First-principles data

Within r2SCAN, tetragonal CaAg8Ga4 (#139) is found to have a V/N of 17.8 Å³ per atom.
Within r²SCAN+rVV10, rhombohedral Na2LiBiI6 (#146) is found to have a V/N of 37.0 Å³ per atom.
tetragonal SrFeRhAs2 (#119) was studied in r2SCAN, where its V/N equals 19.9 Å³ per atom.
cubic AgSe2 (#205) was studied in r2SCAN, where its V/N equals 23.1 Å³ per atom.
orthorhombic LiTl2AgSe2 (#72) was studied in r²SCAN+rVV10, where its V/N equals 24.3 Å³ per atom.
Within r2SCAN, hexagonal LaZn2 (#194) is found to have a V/N of 20.8 Å³ per atom. As measured, LaZn2 (Imma) has a volume of 23.00 Å³/atom (diffraction).
Within r2SCAN, Ba6MgZn (I4/mmm) is found to have a V/N of 52.0 Å³ per atom.
Within r2SCAN, triclinic Ca4P6O19 (#2) is found to have a V/N of 12.9 Å³ per atom.
monoclinic Sr2MnN2 (#12) was studied in r2SCAN, where its V/N equals 18.2 Å³ per atom.
Within r2SCAN, orthorhombic Ba2Pt3 (#64) is found to have a V/N of 25.2 Å³ per atom.
monoclinic La2CoGe2 (#12) was studied in r2SCAN, where its V/N equals 23.4 Å³ per atom.
Within r²SCAN+rVV10, rhombohedral K4Y3MnS8 (#166) is found to have a V/N of 24.5 Å³ per atom.
Within r2SCAN, monoclinic Li3NpPu2Se6 (#12) is found to have a V/N of 24.6 Å³ per atom.
Within r²SCAN+U+rVV10, MnIBr2 (Cm) is found to have a V/N of 30.1 Å³ per atom.
Within r²SCAN+rVV10, triclinic C18H8F16I2N4 (#2) is found to have a V/N of 11.8 Å³ per atom. In the lab, it shows a volume of 12.54 Å³/atom (153 K, diffraction).
La4PdSn8 (Pmm2) was studied in r2SCAN, where its V/N equals 28.7 Å³ per atom.
Within r2SCAN, monoclinic Pd5Sb (#12) is found to have a V/N of 15.9 Å³ per atom.
Within r2SCAN, ScUSe3 (Cmcm) is found to have a V/N of 24.3 Å³ per atom.
ε-cobalt (#213) was studied in r2SCAN, where its V/N equals 10.9 Å³ per atom. Experimentally, Co (Fm-3m) has a volume of 11.13 Å³/atom (291 K, diffraction).
Within r2SCAN, Ti2RhGa (P4/mmm) is found to have a V/N of 15.1 Å³ per atom.
tetragonal Ba2H2BrCl (#99) was studied in r2SCAN, where its V/N equals 24.5 Å³ per atom.
Within r2SCAN, orthorhombic Pd3CuAl (#63) is found to have a V/N of 13.8 Å³ per atom.
monoclinic Ca2MgZn2 (#15) was studied in r2SCAN, where its V/N equals 25.1 Å³ per atom.
orthorhombic Pd5AuAl6 (#65) was studied in r2SCAN, where its V/N equals 14.5 Å³ per atom.